Computed values

compound	symmetry	system	lab value	theory	remark	result
BrCl3Cs2I2Pb2	Amm2	under +1.8% shear between [100] and [001]	-	CAM-B3LYP	without LO-TO splitting	highest optical phonon frequency at Γ 213 cm⁻¹
OV2Zr	Cmmm	-	-	DFT-HSE06	doubtful: it relaxed to a cell whose proportions differ from the given one's by over 8%	mean atomic volume 13.3 Å^3/atom
AlS2Sb3Se2Te2	Cm	-	-	PET-OMat-S+D3(BJ) (machine-learned potential)	without LO-TO splitting	highest optical phonon frequency at Γ 333 cm⁻¹
Ag4P2Sr	R-3m	-	-	PET-OMat-S (machine-learned potential)	-	G_VRH 21.74 GPa; E_VRH 58.80 GPa; c11 117.2 GPa; c12 63.66 GPa; c13 37.19 GPa; c33 96.93 GPa
Co3MoRu3Ta	P4mm	-	-	DFT-r2SCAN	-	formation energy per atom 0.00 eV atom⁻¹
AlAsBSb	R3m	at 4 gigapascals	-	SevenNet-0 (machine-learned potential)	-	mean atomic volume 18.8 Å^3/atom
Pb3SrNb2O9	P-3m1	on the lattice of Ba3SrNb2O9	-	DFT-HSE06	without LO-TO splitting	highest optical phonon frequency at Γ 886 cm⁻¹
O4Ru	I-42m	at 6 gigapascals	-	DFT (LDA)	without LO-TO splitting	highest optical phonon frequency at Γ 976 cm⁻¹
Ag3Mg	P63/mmc	with the lattice vectors of PdAg3	-	LAK	-	density of states within about 0.2 eV of the Fermi energy 0.241 states/eV per atom
rhombohedral Al4C3	-	-	formation enthalpy -51.6 kcal/mol (298 K)	BLYP	-	formation energy per atom -0.40 eV atom⁻¹
YAlB	Cmcm	-	-	DFT-PBEsol	-	lowest q = 0 optical phonon frequency ν_opt (minus sign if imaginary) 101.6 cm⁻¹; EPC constant λ 0.425; mean free path of electrons at 300 K 6.454 nm
HfN2Sn3Zr4	Fmmm	-	-	mBEEF	-	formation energy per atom -0.44 eV atom⁻¹
Ca3O8Ta2	C2/m	-	-	r2SCAN+D3(BJ)-ATM	-	formation energy per atom -3.22 eV atom⁻¹
In2Nb5Ti	I4/mmm	-	-	PET-OMAD-S (machine-learned potential)	-	lowest q = 0 optical phonon frequency ν_opt (minus sign if imaginary) 68.56 cm⁻¹
Ge3Si6C	Cm	-	-	DFT-PBEsol	-	G_VRH 64.55 GPa; E_VRH 158.1 GPa; ν_VRH 0.224; hardness (Vickers, empirical estimate) 9.746 GPa; v_L (polycrystal) 7.162 km/s; transverse elastic wave velocity in the polycrystal 4.269 km/s
AlLuO6Y2	R-3	+2% (10-10) biaxial strain	-	DFT-r2SCAN	-	mean atomic volume 12.4 Å^3/atom
CuOSc2	R3m	-3% (0001) biaxial strain	-	DFT-HSE06	-	mean atomic volume 14.2 Å^3/atom
CrIrTa2	P4/mmm	-	-	optB88-vdW	without LO-TO splitting	highest optical phonon frequency at Γ 268 cm⁻¹
AgAsCs2	Cmcm	+4.5% (001) biaxial strain	-	DFT-r2SCAN	-	energy difference ΔE with respect to the unstrained lattice 13.00 meV atom⁻¹; average in-plane stress (tensile positive) 1.139 GPa
Ag3LiPd2Y6	I4mm	-	-	DFT-r2SCAN	-	calculated density 6.441 g/cm³; avg. NN distance r_NN 3.050 Å; unit cell dimension a 5.064 Å; unit cell dimension c 21.65 Å; avg. distance from Ag to its 8 NNs 3.139 Å; avg. distance from Li to its 8 NNs 3.153 Å
LiNbO3-type MgTiO3	R3c	-	MgTiO3 (R-3): Debye temperature 687 K (from elastic constants, from the density and sound velocities measured by Liebermann); MgTiO3 (ilmenite structure, R-3): longitudinal speed of sound 8.38 km/s (polycrystal), transverse speed of sound 4.49 km/s (polycrystal)	DFT-PBEsol	-	c33 266.7 GPa; c44 74.72 GPa; ν_VRH 0.289; v_L (polycrystal) 8.530 km/s; transverse elastic wave velocity in the polycrystal 4.649 km/s; Debye characteristic temperature from elastic data 713.0 K
AsSSi	P-1	+1.2% [100] uniaxial strain	-	rev-vdW-DF2	doubtful: it relaxed to a cell whose proportions differ from the given one's by over 8%	mean atomic volume 23.2 Å^3/atom
Li2Si	R-3m	-	-	DFT-r2SCAN	-	bulk resistivity × MFP, c direction 65.66 10⁻¹⁶ Ω m²
CuLi2RbS2	I4/mmm	-	-	MACE-MPA-0 (machine-learned potential)	without LO-TO splitting	highest optical phonon frequency at Γ 417 cm⁻¹